crystal; symmetry; case; method; remark; result; measured
sudovikovite (PtSe₂); -; -; r2SCAN+rVV10; -; density of states within about 0.4 eV of the Fermi level 0.224 states/eV per atom; -
CsRbIn₂O₂(0 1 0) surface; Cm; film 3.6 angstroms in thickness; HSE03+SOC; doubtful: the cells may differ in a second way, such as a distortion that only some of them made, so their differences needn't come from the stated change; electron affinity 1.26 eV; -
Ta2NbAsP2; -; (010) film, about 15 Å thick ({10-10} on the underlying hexagonal axes); GGA-PBEsol; -; density of states within about 0.2 eV of the Fermi level 0.380 states/eV per atom; -
Pt₆AuSn; P4/mmm; neutral Au-on-Sn antisite defect (AuSn), vs. pure elements, 32 atoms/cell; r²SCAN; -; defect formation energy 1.57 eV; -
beta-ZnP₂; -; Zn-site In (InZn) (site 1 of 2), 1/8 substitution; HSE; -; "calculated widest gap near the Fermi level 1.254 eV; calculated gap between filled and empty levels 0.000 eV"; undoped ZnP2 (black modification (type 2), P21/c): band gap = 1.6 eV (single crystal, 2 K, from D exciton series, E perpendicular to c)
InGaAl4SbAs5; Cm; -; GGA-PBEsol; -; volume 24.7 Å³/atom; -
hexagonal Ga₂S₃; -; S-site Sb (SbS) (site 1 of 3), 1/18 substitution; WC; doubtful: it includes the strain energy of another functional's geometry; substitution energy 2.06 eV; -
Fe₂Co₂Ge; -; (0001) slab, ≈12-Å-thick layer with the outermost Fe substituted by Ni, indices in the ordered crystal's lattice basis; HSE; -; net moment 1.60 μB/atom; -
Rb₂TeCl₂Br₄(1 0 1) surface; I4/m; film 12.2 angstroms in thickness; r2SCAN+D4; doubtful: the cells may differ in a second way, such as a distortion that only some of them made, so their differences needn't come from the stated change; surface energy 0.10 J/m2; -
FeSi2; Cmce; Hf substituting for Fe (site 2 of 2), 1 in 16; HSE; -; "calculated widest gap near the Fermi level 0.974 eV; calculated gap between filled and empty levels 0.974 eV"; undoped FeSi2 (β, Cmce): band gap = 0.85 eV (direct)
YScCu; P31m; neutral Cu vacancy (VCu) (3-fold site), cell size N_atoms = 27; GGA-PBEsol; -; density of states within about 0.4 eV of the Fermi level 0.980 states/eV per atom; -
β-ZrSi(1 0 0) surface; Cmcm; film 7.5 angstroms in thickness; AM05; -; density of states within about 0.2 eV of the Fermi level 0.727 states/eV per atom; -
HfW₃C₄(0 1 0) surface; C2/m; film 7.8 angstroms in thickness; HSEsol+SOC; doubtful: it includes the strain energy of another functional's geometry; surface energy 3.28 J/m2; -
Ta₂Sn(1 1 0) surface; I4/mmm; film 10.0 angstroms in thickness; HSE; -; calculated band gap 0.00 eV; -
Co2PtCu4Al3; P3m1; neutral Pt-on-Al antisite (11-fold site), 30-atom cell, from the pure elements; GGA-PBEsol; -; defect formation energy -0.46 eV; -
TaPt₂(0 0 1) surface; Immm; film 12.7 angstroms in thickness; MVS; -; density of states within about 0.2 eV of the Fermi level 0.823 states/eV per atom; -
VMoRu(1 0 0) surface; P4/nmm; film 12.1 angstroms in thickness; r2SCAN+SOC; doubtful: it includes the strain energy of another functional's geometry; surface energy 3.07 J/m2; -
Hf₂Co₂In(1 0 0) surface; P4/mbm; film 10.6 angstroms in thickness; GGA-PBEsol; -; density of states within about 0.2 eV of the Fermi level 0.680 states/eV per atom; -
1T-TaS₂; P-3m1; Ta-site Mo (MoTa), 1/9 substitution; r2SCAN+D3(BJ)-ATM+SOC; doubtful: a reported test of magnetic order or of stability may not show what is said of it; density of states within about 0.4 eV of the Fermi level 0.348 states/eV per atom; -
Sr₂MgPt₄Ga₃; P-4m2; -; GGA-PBEsol; -; density of states within about 0.4 eV of the Fermi level 0.435 states/eV per atom; -
Ti₂V₂GeSi; P4mm; -; rev-vdW-DF2; -; density of states within about 0.4 eV of the Fermi level 0.604 states/eV per atom; -
HfTaC2; P3m1; Nb substituting for Hf (site 1 of 3), 1 in 9; r²SCAN; -; density of states within about 0.4 eV of the Fermi level 0.247 states/eV per atom; -
NbVO₅(0 1 0) surface; P2₁/m; film 9.2 angstroms in thickness; OFR2; -; calculated band gap 1.64 eV; -
Sr4CdInSi2; Pmm2; -; r²SCAN; -; "lattice constant a 4.489 Å; lattice constant b 4.755 Å; lattice constant c 11.98 Å; density 4.116 g/cm³; mean distance to the nearest neighbour 3.065 Å; mean distance from Si to its 2 nearest neighbours 2.744 Å"; -
TaNb₅AsP₅; P1; neutral P vacancy (VP) (site 2 of 5), vs. pure elements, 48 atoms/cell; MACE-MPA-0 (machine-learned potential); -; defect formation energy 3.32 eV; -
Ba₂CaSnSe₄; P2/m; Sn-site Bi (BiSn), 1/4 substitution; HSE; -; "calculated widest gap near the Fermi level 1.279 eV; calculated gap between filled and empty levels 0.518 eV; net spin moment of the cell 1 μB; largest spin moment on one atom 0.294 μB"; -
Co₂V₂O₇; C2/m; -; GGA-PBEsol; -; volume 11.4 Å³/atom; Co2V2O7 (P21/c): volume = 11.71 Å³/atom (diffraction)
BeGeN2; I-42d; (110) surface, 4.4 Å film; HSE12; -; electron affinity 3.93 eV; -
ordered CdSe₀.₅Te₀.₅; P3m1; Cd-site Mg (MgCd) (next to 1 Se and 3 Te), 1/16 substitution; BLYP; doubtful: it includes the strain energy of another functional's geometry; substitution energy -1.30 eV; -
La3NiAl5; P31m; Ge substituting for Al (9-fold site), 1 in 15; r2SCAN+rVV10+SOC; -; density of states within about 0.4 eV of the Fermi level 0.586 states/eV per atom; -
CaNi₄Sb₂(1 0 0) surface; P4₂/mnm; film 7.5 angstroms in thickness; HSE; doubtful: it includes the strain energy of another functional's geometry; surface energy 1.07 J/m2; -
Ga₂AlAs₃; C2; -; r²SCAN; -; calculated band gap 1.42 eV; -